Calculated properties

PET-OMAD-S (machine-learned potential) predicts that PdSi (space group F-43m) has a V/N of 19.5 Å^3/atom. As measured, PdSi (Pnma) has a volume of 14.51 Å³/atom (diffraction).
PET-OMAD-S+D3(BJ) (machine-learned potential) predicts that SnSi5C6 (space group P31m) has a lowest optical-branch frequency at the BZ center (negative for an imaginary mode) of 189.9 cm^-1.
PBE gives BiSbO4 (bismuth antimonate) (space group I41/a) an average electron effective mass of 0.75 m_0.
LDA gives Li3PS2Se2 (space group P21) an E_f of -0.87 eV/atom.
r2SCAN predicts that Ba3Al2Si2 (space group Immm) ((001) plane strained biaxially by +1%) has a longest center-to-vertex distance in the Al coordination polyhedron of 2.592 Å and an ε⊥ (normal to the (001) plane) of -0.645 %.
PBE gives ordered MnS0.5Se0.5 (space group R-3m) (FM) a density of states N(E) averaged over approximately EF ± 0.4 eV of 0.545 states/eV per atom, a spin polarisation of the electronic states near the Fermi level of -11.42 % and a highest spin magnetic moment among all atomic sites of 4.032 Bohr magnetons.
PBEsol gives palmierite-type strontium orthovanadate (uniaxial strain ∥ [0001]: +1.2%) (remark: without LO-TO splitting) a highest phonon wavenumber at q = 0 (without LO–TO splitting) of 879 cm^-1.
r2SCAN+rVV10 predicts that HfSn2Se6 (space group P-3m1) (remark: doubtful: it includes the strain energy of another functional's geometry) has an E_f of -0.81 eV/atom.
MACE-MPA-0 (machine-learned potential) predicts that TaNb2VC2 (space group Cm) (uniaxial strain ∥ [100]: +2.4%) has an E_strained − E_unstrained of 3.836 meV atom⁻¹ and a tension-positive uniaxial stress of 4.065 GPa.
PBEsol predicts that MgCdZnO3 (space group P3m1) ((0001) plane strained biaxially by -0.5%) (remark: doubtful: the gap is so narrow that the bands may be crossed or inverted) has a theoretical Eg^dir of 0.065 eV.
r2SCAN predicts that TiMoN2 (space group P3m1) (remark: doubtful: it includes the strain energy of another functional's geometry) has a relative energy E_rel (reference: P63/mmc ordering) of -17.57 meV atom⁻¹.
AM05 predicts that GeSi9 (space group R3m) (-2.25% biaxial strain in the (0001) plane, other dimensions held) has a theoretical electronic band gap of 0.32 eV.
PBEsol predicts that MgGeFe4O8 (space group F-43m) (FM) has a theoretical electronic band gap of 0.00 eV.
PBEsol predicts that ordered Mg0.5Zn0.5O (space group Cm) (+2% biaxial strain in (010), no Poisson relaxation) has a mean distance to the closest neighbouring atom of 1.994 Å, a minimum first-shell distance around O of 1.984 Å and a longest center-to-vertex distance in the O coordination polyhedron of 2.017 Å.
PET-OMAD-S (machine-learned potential) gives Zr3Ge3N8 (space group R3) (remark: doubtful: it relaxed to a cell whose proportions differ from the given one's by over 8%) an E_f of -0.74 eV/atom.
MACE-MPA-0 (machine-learned potential) predicts that HfIr3Rh3As4 (space group Amm2) (remark: without LO-TO splitting) has a highest phonon wavenumber at q = 0 (without LO–TO splitting) of 291 cm^-1.